Calculated properties

Crystal  Symmetry  Case  lab value  Method  Remark  Result
Hf₃In  #194  -  -  r²SCAN  -  density of states within about 0.4 eV of the Fermi energy 0.785 states/eV per atom; Voigt–Reuss–Hill shear modulus 55.31 GPa; Hill Young's modulus EH 142.7 GPa; stiffness matrix element C11 178.8 GPa; stiffness matrix element C12 86.70 GPa; stiffness matrix element C13 66.96 GPa
Ba₃Ti₂O₆  #139  (101) face, 3.9 Å thick  -  PBEsol+DMFT  -  largest persistent d-electron local moment in the paramagnet 0.889 μ_B; maximum equal-time d-shell moment 1.371 μ_B
In₂Te  #164  (0001) face, 16.6 Å thick  -  r²SCAN  -  average distance from each atom to its closest neighbor 3.137 Å; separation of the film's two opposite outermost atomic planes 14.58 Å; minimum atomic pair distance r_min 3.128 Å
CoPt₂Ni₂Si₄  #156  (11-20) face, 7.8 Å thick  -  PET-OMat-S (machine-learned potential)  -  surface energy 1.41 J/m2
Ag₂Te₃  #71  (001) face, 5.0 Å thick  -  GGA-PBEsol  -  calculated band gap Eg 0.00 eV
Sc4CoPd2Zn  R-3m  (10-10) surface, 4.0 Å film  -  r²SCAN  -  electron work function 3.09 eV
Mg₂RhIn₃  #51  -  -  r²SCAN  -  cell parameter a 9.076 Å; unit-cell edge length b 3.658 Å; c-axis lattice parameter 7.508 Å
LaAg₈Cu₄  #12  point defect Au(Ag) (14-fold site), site fraction 1/16  -  GGA-PBEsol  -  density of states within about 0.4 eV of the Fermi energy 0.352 states/eV per atom
Sc₅AuAl₄  #123  point defect V(Sc)× (site 2 of 3), 40-atom supercell, elemental reference states  -  DFT-LDA  doubtful: it includes the strain energy of another functional's geometry  formation enthalpy 1.58 eV
Pt2NiCuAl2  R3m  neutral H interstitial, 24-atom cell  -  r²SCAN  -  density of states within about 0.4 eV of the Fermi energy 0.487 states/eV per atom
SrIrRh2In4  C2/m  -  -  HSE  -  density of states within about 0.4 eV of the Fermi energy 0.388 states/eV per atom
CrB-type NbB  Cmcm  P substituting for B, 1 in 14  -  GGA-PBEsol  -  ΔE_sub 0.54 eV
Na₅LaW₄O₁₆  #88  -  a = 11.633, c = 11.543 Å (300 K, diffraction)  HSE  -  cell parameter a 11.69 Å; c-axis lattice parameter 11.53 Å
Ca₂HgSn  #225  (110) face, 8.0 Å thick  -  HSE  -  calculated band gap Eg 0.00 eV
KTlCl₂  #160  (11-20) face, 8.7 Å thick  -  HSE  -  calculated band gap Eg 4.86 eV
TaCr₂  #227  point defect Co(Ta), site fraction 1/8  -  r²SCAN  -  density of states within about 0.4 eV of the Fermi energy 0.857 states/eV per atom; spin polarization ratio near the Fermi energy -9.82 %; cell spin magnetic moment 2.934 μ_B; maximum spin magnetic moment on a single atom 1.946 μ_B